DFT results

NiPt3Si4 in R3, rhombohedral
functional: DFT (PBEsol)
crystal density: 11.29 g/cm³
mean nearest-neighbor separation: 2.389 Å
a-axis lattice constant: 6.926 Å
lattice parameter c: 8.036 Å
average distance from the Pt site to its 13 nearest neighbors: 2.814 Å

BC2As in Pmm2, orthorhombic, biaxially strained by +2% in the (100) plane
functional: DFT (PBEsol)
remark: without LO-TO splitting
maximum zone-center phonon frequency (no LO-TO splitting): 909 cm⁻¹

InSc6AlN8 in C2/m, monoclinic
functional: SevenNet-0 (machine-learned potential)
Voigt–Reuss–Hill shear modulus: 112.0 GPa
modulus of elasticity (Hill average): 284.1 GPa
Voigt-Reuss-Hill Poisson ratio ν_VRH: 0.269
polycrystalline longitudinal elastic wave velocity v_l: 8.584 km s⁻¹
polycrystalline shear wave velocity: 4.828 km s⁻¹
θ_D from elastic constants: 712.5 K

Fe2Ge3 in P-4c2, tetragonal
functional: DFT-LDA
volume: 12.9 A^3/atom

Zn3Nb in Pm-3m, cubic, lattice fixed to that of VZn3
functional: DFT (PBE)
electronic DOS in a window of about ±0.2 eV centered on the Fermi energy: 0.307 states/eV per atom
average Fermi velocity: 5.971 10⁵ m/s
Voigt–Reuss–Hill shear modulus: 103.9 GPa
modulus of elasticity (Hill average): 263.3 GPa
C11: 281.0 GPa
C12: 142.6 GPa

Al2TeSe in R3m, rhombohedral, sheared by +1.5% between the [11-20] and [0001] axes
functional: PBE+D3(BJ)
strain energy: 0.179 meV per atom
σ_shear: 0.142 GPa

AuLi2As in Fm-3m, cubic
functional: PW91
volume: 15.4 A^3/atom

Hg2MoO4, sheet
functional: HSE06@PBE
conduction band minimum below the vacuum level: 4.14 eV

NbVO4 in Cmmm, orthorhombic
functional: DFT (PBE)
volume: 11.2 A^3/atom

MoWS2Se2 in P-6m2, hexagonal
functional: PBE+D3(BJ)
remark: doubtful
total (electronic + ionic) dielectric constant: 13.5

AgNSe3 in R3c, rhombohedral
functional: DFT (PBE)
volume: 21.9 A^3/atom

MnPtPdNi in Pmmm
functional: PET-OMat-S (machine-learned potential)
Voigt–Reuss–Hill shear modulus: 73.77 GPa
modulus of elasticity (Hill average): 191.0 GPa
Voigt-Reuss-Hill Poisson ratio ν_VRH: 0.294
polycrystalline longitudinal elastic wave velocity v_l: 4.515 km s⁻¹
polycrystalline shear wave velocity: 2.437 km s⁻¹
θ_D from elastic constants: 337.1 K

Al2GaB3P6 in P3m1, trigonal
functional: DFT-LDA
remark: doubtful: the gap is so narrow that the bands may be inverted
average electron effective mass: 0.40 m0

Al2CoNb in I-4m2, tetragonal
functional: LDA (VWN)
electronic DOS in a window of about ±0.2 eV centered on the Fermi energy: 0.762 states/eV per atom
average Fermi velocity: 2.638 10⁵ m/s

NbLaO4 in Cmmm, orthorhombic
functional: SevenNet-0 (machine-learned potential)
volume: 15.3 A^3/atom
lab value: NbLaO4 (C2/c): volume = 13.85 Å³/atom (diffraction)

Fe2TiO5 in Cmc21, -3% uniaxial strain along [100]
functional: DFT (PBE)
net magnetic moment μ: 0.00 μB per atom

CuCoTe3 in C2/m, monoclinic, biaxially strained by -1% in the (001) plane
functional: rev-vdW-DF2
net magnetic moment μ: 0.10 μB per atom

Tl2RbBiI6 in Fm-3m
functional: DFT (PBEsol)
lowest ω_opt(Γ) (< 0 if imaginary): -40.13 cm⁻¹

SnSi3 in Fmm2, +1.8% shear strain between [100] and [001]
functional: DFT-LDA
remark: doubtful: the gap is so narrow that the bands may be crossed or inverted
calculated direct band gap: 0.307 eV

SnSiC2 in P3m1, trigonal
functional: MACE-MPA-0 (machine-learned potential)
C44: 66.27 GPa

ZrHf2SSe5 in P3m1, trigonal, biaxially strained by +1.6% in the (0001) plane
functional: vdW-DF-C09
strain energy: 5.682 meV per atom
average in-plane normal stress (+ tensile, − compressive): 2.248 GPa

TiSnSe4 in P3m1, +2.25% uniaxial strain along [0001], other dimensions held
functional: DFT-LDA
lowest ω_opt(Γ) (< 0 if imaginary): 16.65 cm⁻¹

NbTaAl2N4O2 in P1, triclinic, under uniaxial strain of -0.8% in the [100] direction
functional: DFT (PBE)
longest N–X distance (X = first-shell neighbor): 1.972 Å
avg. transverse strain ε_T: 0.210 %

ZnInAlO4 in Imma, +3.38% shear strain between [100] and [001]
functional: r2SCAN meta-GGA
calculated VBM–CBM gap: 2.76 eV

NiTi2HfSi4 in Pm, monoclinic
functional: LAK
electronic DOS in a window of about ±0.2 eV centered on the Fermi energy: 0.485 states/eV per atom

cubic FeLaO3 in Pm-3m, cubic, under 7.5 GPa pressure
functional: r2SCAN meta-GGA
electronic DOS in a window of about ±0.2 eV centered on the Fermi energy: 0.322 states/eV per atom
spin polarization ratio near the Fermi energy: -42.39 %

Ca3SiO in Imma, orthorhombic
functional: r2SCAN meta-GGA
volume: 20.7 A^3/atom
lab value: Ca3SiO (Pnma): volume = 20.98 Å³/atom (diffraction)

α-Al2O3, biaxially strained by -1.2% in the (0001) plane
functional: DFT (PBE)
volume: 8.6 A^3/atom
lab value: unstrained Al2O3 (R-3c): volume = 8.49 Å³/atom (298 K, diffraction)

PtPdAsI in P3m1, trigonal
functional: DFT (PBE)
formation energy: -0.08 eV/atom

B1 ScN, lattice fixed to that of HfN
functional: DFT (PBEsol)
bulk modulus B_0: 196 GPa
lab value: ScN (Fm-3m): bulk modulus = 221 GPa (powder, synchrotron XRD in a diamond anvil cell to 53.9 GPa)

Sr2CrMoO8 in I-4m2
functional: MACE-MPA-0 (machine-learned potential)
lowest ω_opt(Γ) (< 0 if imaginary): 73.98 cm⁻¹

Pd2LaGe2 in I4/mmm, tetragonal, lattice fixed to that of LaNi2Ge2
functional: LDA (VWN)
electronic DOS in a window of about ±0.2 eV centered on the Fermi energy: 0.545 states/eV per atom